wurtzite GaN (P63mc, No. 186) by r²SCAN+D4 -> shear modulus (isotropic average) 115 GPa, E (polycrystalline average) 290 GPa, ν_iso 0.260, elastic stiffness constant C11 369 GPa, elastic stiffness constant C12 137 GPa, elastic stiffness constant C13 98.4 GPa [experiment: shear modulus 121 GPa (hexagonal, Voigt average of measured single-crystal stiffnesses), Young's modulus 323 GPa (single crystal, 298 K), Poisson's ratio 0.23 (wurtzite), C11 390 GPa (wurtzite), C12 145 GPa (single crystal, 300 K), C13 106 GPa (single crystal, 300 K)]
CO3Rb2 (P21/c, No. 14) by GGA-PBEsol -> heat of formation -1.81 eV atom⁻¹ [experiment: formation enthalpy -269.6 kcal/mol (298 K)]
delta-NV by optB86b-vdW -> calculated E_gap 0.00 eV [experiment: band gap 0 eV (NaCl type, a metal, no gap)]
B4C (Cm), on the r2SCAN structure by PBE0 -> calculated E_gap 4.51 eV [experiment: B4C (rhombohedral, R-3m): band gap 2.1 eV (298 K, listed as direct)]
EuF2 (Fm-3m, No. 225) by vdW-DF3-opt2 -> spin moment of europium 6.71 Bohr magnetons
C14 LaOs2 by r²SCAN+rVV10 -> heat of formation -0.04 eV atom⁻¹
AuIn2 (Fm-3m, No. 225) by SCAN -> longitudinal wave velocity v_l 3.43 km s⁻¹, transverse sound speed c_T 1.64 km s⁻¹, T_D 194 K [experiment: Debye temperature 187 K (CaF2 type, calorimetric, extrapolated to 0 K)]
Sr2Si5N8 (Pmn21) by BLYP -> a-axis length 5.796 Å, cell parameter along the b axis 6.916 Å, c-axis lattice parameter 9.477 Å
CGeTi2 MAX phase by optB86b-vdW -> atomic volume 13.2 Å³ per atom
cubic OV by MS2 (remark: in its own antiferromagnetic order) -> net magnetic moment μ 0.00 Bohr magnetons per atom
c-AsB by HSE -> zone-center TO phonon frequency 718 cm-1 [experiment: zone-centre TO phonon 704 cm⁻¹ (zincblende, 11B-dominated mode in natural-isotope AsB, no LO-TO splitting observed, Raman spectroscopy)]
RhSb3 (Im-3, No. 204) by HSE -> heat of formation -0.57 eV atom⁻¹ [experiment: formation enthalpy -140 kJ/mol (give or take 0.022, by direct synthesis calorimetry)]
AsYb (Fm-3m, No. 225) by r²SCAN0 -> heat of formation -1.07 eV atom⁻¹ [experiment: formation enthalpy -61.8 kcal/mol (NaCl structure)]
Ga4S7Sn (Pc, No. 7), using the r²SCAN-relaxed structure by LAK -> calculated smallest valence-to-conduction band separation at the same k-point 3.20 eV [experiment: band gap 3.1 eV]
Pd2ZrIn (Fm-3m) by revTPSS -> atomic volume 17.5 Å³ per atom
C2Ca (I4/mmm, No. 139) by vdW-DF2 -> heat of formation -0.35 eV atom⁻¹ [experiment: formation enthalpy -59.8 kJ/mol (C11, 298 K)]